Calculated properties

Formula; Space group; Case; Theory; Mean atomic volume [A^3/atom]; lab value
Zn4AlPS4; I-4; -; r2SCAN meta-GGA; 19.8; -
TlCa2SbTe4; C2/c; -; r²SCAN+rVV10; 32.8; -
Sn3Ir2RuLa3; P-62m; -; r2SCAN meta-GGA; 23.1; -
V3K5F20; P-1; -; r²SCAN+rVV10; 14.7; -
ZrCdN2; R-3m; -; r2SCAN meta-GGA; 12.9; -
Bi5F; I-4m2; -; r²SCAN+rVV10; 29.3; -
CuNi2TbSi6; P4/nmm; -; r2SCAN meta-GGA; 14.9; -
Sn4Au3Rh; P-3m1; -; r²SCAN+rVV10; 21.4; -
Y2BaS4; Pnma; -; r2SCAN meta-GGA; 25.8; -
TaHfC2; P4/nmm; -; r²SCAN+rVV10; 11.7; -
V2Re2OsSi; P-3m1; -; r2SCAN meta-GGA; 13.4; -
AcLaO2Te; P4/mmm; -; r2SCAN meta-GGA; 23.6; -
SnSb2SeS4; C2/m; no spin; r²SCAN+rVV10; 24.4; -
lautite (CuAsS); -; -; r²SCAN+D4; 19.0; volume = 19.35 Å³/atom (298 K, diffraction)
SnClF; Pnma; -; optB86b-vdW; 22.1; volume = 22.59 Å³/atom (diffraction)
ZnRh3La2; R-3m; -; r2SCAN meta-GGA; 18.9; -